Calculated properties

Crystal  Symmetry  System  Method  Cell volume per atom [Å³ per atom]  measured
tetragonal MoZrN  #129  under uniaxial strain of +1% in the [110] direction  r²SCAN  14  -
monoclinic Fe2TlNaTe4  #5  -  GGA-PBEsol  28  -
orthorhombic Ni2SrGe2  #69  -  r²SCAN  18  -
6H-cadmium(II) iodide  #156  -  rVV10  37  CdI2 (R-3m): volume = 35.47 Å³/atom (diffraction)
YSH  P-6m2  +0.8% biaxial strain in the (11-20) plane  r²SCAN  15  -
orthorhombic Ga3BP3Sb  #38  -  r²SCAN+SOC  20  -
cubic AlCu  #221  ε_biax = +1.6% in the (001) plane  EAM (force field)  12  unstrained AlCu (C2/m): volume = 14.03 Å³/atom (diffraction)
tetragonal Au3Sc2Ca  #123  -  TM  20  -